At the PBEsol level, cubic Co2LiSn (space group Fm-3m) (keeping the Co2FeSn lattice) shows a DOS near EF (about ±0.2 eV) of 0.846 states/eV per atom, an average vF of 2.919 10⁵ m/s and a maximum local spin moment of 0.000 μB. According to vdW-DF-cx, cubic TiZn2Zr (space group Fm-3m) has a DOS near EF (about ±0.2 eV) of 0.348 states/eV per atom. According to rev-vdW-DF2, bct In has a DOS near EF (about ±0.2 eV) of 0.434 states/eV per atom, an average vF of 15.19 10⁵ m/s, an orientationally averaged unscreened plasma frequency of 10.06 eV, an in-plane Drude plasma frequency of 10.11 eV, a Drude plasma frequency for light polarized along c of 9.973 eV and a directionally averaged resistivity–mean free path product of 7.612 10⁻¹⁶ Ω m². Measurements on it find a plasma energy of 10.9 eV (unrestricted Drude plus two-Lorentz fit). At the r2SCAN level, Ir2Zn3 (space group P-3m1) (remark: doubtful) shows a DOS near EF (about ±0.2 eV) of 0.519 states/eV per atom. According to r2SCAN, monoclinic Ga2PSb (space group C2/m) has a DOS near EF (about ±0.2 eV) of 0.396 states/eV per atom and an average vF of 9.397 10⁵ m/s. According to vdW-DF-cx, Ru2Pt (space group P63/mmc) has a DOS near EF (about ±0.2 eV) of 1.159 states/eV per atom. At the LDA level, hexagonal MoP (space group P-6m2) ([0001]–[11-20] shear strain: +1.5%) shows a DOS near EF (about ±0.2 eV) of 0.381 states/eV per atom, an average vF of 6.344 10⁵ m/s, an orientationally averaged unscreened plasma frequency of 5.598 eV, a directionally averaged resistivity–mean free path product of 11.01 10⁻¹⁶ Ω m², an E_strain of 1.804 meV/atom and a shearing stress (τ) of 2.785 GPa. At the BEEF-vdW level, tetragonal NbRh (space group P4/mmm) shows a DOS near EF (about ±0.2 eV) of 0.869 states/eV per atom and an average vF of 5.798 10⁵ m/s. According to HSE06, cubic AgAuY2 (space group Fm-3m) has a DOS near EF (about ±0.2 eV) of 0.470 states/eV per atom and an average vF of 5.664 10⁵ m/s. At the BEEF-vdW level, hexagonal Ga2Hf6Ni (space group P-62m) shows a DOS near EF (about ±0.2 eV) of 1.032 states/eV per atom. At the M06-SX level, CsCl-type AlIr shows a DOS near EF (about ±0.2 eV) of 0.121 states/eV per atom. At the HSE06 level, orthorhombic Co2NbZr2 (space group Immm) shows a DOS near EF (about ±0.2 eV) of 0.606 states/eV per atom. At the PBEsol level, tetragonal Cu2VZn3 (space group P4/mmm) shows a DOS near EF (about ±0.2 eV) of 0.437 states/eV per atom, a Hill-averaged shear modulus GH of 56.10 GPa, a VRH Young's modulus of 149.2 GPa, a C11 of 235.0 GPa, a C12 of 83.40 GPa and a C13 of 122.8 GPa. At the r2SCAN level, tetragonal GeTi2 (space group P4/nmm) shows a DOS near EF (about ±0.2 eV) of 0.846 states/eV per atom. At the PBEsol level, TaNb2Cr2Mo (space group Cmmm) shows a DOS near EF (about ±0.2 eV) of 0.771 states/eV per atom. According to LDA, monoclinic Cl2F2V (space group P2/c) (6 GPa) has a DOS near EF (about ±0.2 eV) of 0.660 states/eV per atom, a DOS spin polarization near EF of 100 % and a maximum local spin moment of 1.129 μB. According to LDA, orthorhombic Ca2CuN2Pd (space group Pmmm) has a DOS near EF (about ±0.2 eV) of 0.385 states/eV per atom. At the rMS-RPBEl level, W (space group Pm-3n) (-1.2% biaxial strain in the (110) plane) shows a DOS near EF (about ±0.2 eV) of 0.302 states/eV per atom. At the mBEEF level, VRe (space group Pm-3m) shows a DOS near EF (about ±0.2 eV) of 0.455 states/eV per atom and an average vF of 5.216 10⁵ m/s. According to HSE06, orthorhombic Al3CdRu2 (space group Cmmm) has a DOS near EF (about ±0.2 eV) of 0.255 states/eV per atom. According to HSE06, tetragonal Mn4Pd3Pt (space group P4/mmm) (remark: not the ground state) has a DOS near EF (about ±0.2 eV) of 0.222 states/eV per atom and a maximum local spin moment of 4.458 μB. According to r2SCAN, tetragonal Al2NbRh3 (space group P4/mmm) has a DOS near EF (about ±0.2 eV) of 0.321 states/eV per atom. According to LDA, hexagonal CuGaSr (space group P6_3/mmc) has a DOS near EF (about ±0.2 eV) of 0.790 states/eV per atom. At the PBEsol level, tetragonal Ag4GePd4 (space group I4/mmm) shows a DOS near EF (about ±0.2 eV) of 0.398 states/eV per atom, a Hill-averaged shear modulus GH of 41.20 GPa, a VRH Young's modulus of 113.4 GPa, a C11 of 261.6 GPa, a C12 of 89.29 GPa and a C13 of 124.7 GPa. At the HSE06 level, tetragonal MoPdW2 (space group P4/mmm) shows a DOS near EF (about ±0.2 eV) of 0.675 states/eV per atom, an average vF of 4.155 10⁵ m/s, a Hill-averaged shear modulus GH of 87.10 GPa, a VRH Young's modulus of 237.2 GPa, a C11 of 372.1 GPa and a C12 of 256.4 GPa. According to HSE06, orthorhombic SiTa (space group Pnma) has a DOS near EF (about ±0.2 eV) of 0.404 states/eV per atom. According to M06-SX, tetragonal MgNiSi (space group P4/nmm) has a DOS near EF (about ±0.2 eV) of 0.324 states/eV per atom. According to PBEsol, tetragonal Al4HfV2 (space group I4/mmm) has a DOS near EF (about ±0.2 eV) of 0.492 states/eV per atom, a Hill-averaged shear modulus GH of 94.75 GPa, a VRH Young's modulus of 231.5 GPa, a C11 of 233.8 GPa, a C12 of 123.6 GPa and a C13 of 65.99 GPa. According to rev-vdW-DF2, trigonal CCuNb2S2 (space group P3m1) (biaxial ε∥ = -1%, (11-20) plane) has a DOS near EF (about ±0.2 eV) of 0.272 states/eV per atom. At the PBEsol level, hexagonal close-packed Rh (12 GPa) shows a DOS near EF (about ±0.2 eV) of 1.524 states/eV per atom, an orientationally averaged unscreened plasma frequency of 8.797 eV, an in-plane Drude plasma frequency of 8.231 eV, a Drude plasma frequency for light polarized along c of 9.831 eV, a directionally averaged resistivity–mean free path product of 3.574 10⁻¹⁶ Ω m² and a product of resistivity and electron mean free path in the ab plane of 4.412 10⁻¹⁶ Ω m². When Rh (Fm-3m) is measured, the product of resistivity and mean free path is 4.5 10⁻¹⁶ Ω m² (film, by Fuchs' model, Fuchs-Sondheimer fit of resistivity against thickness). When Rh (Fm-3m) at ambient pressure is measured, the plasma energy is 4.16 eV (from infrared Drude fit, optical) and the plasma energy is 5.19 eV (from infrared Drude fit, optical). At the OFR2 level, rhombohedral La4Sc (space group R-3m) (2 GPa) shows a DOS near EF (about ±0.2 eV) of 1.571 states/eV per atom. At the optB88-vdW level, CdCo2P2 (space group I4/mmm) (+1.5% biaxial strain in the (100) plane, other dimensions held) shows a DOS near EF (about ±0.2 eV) of 0.734 states/eV per atom, an E_strain of 5.915 meV/atom and a mean in-plane stress σ∥ (positive = tensile) of 4.440 GPa.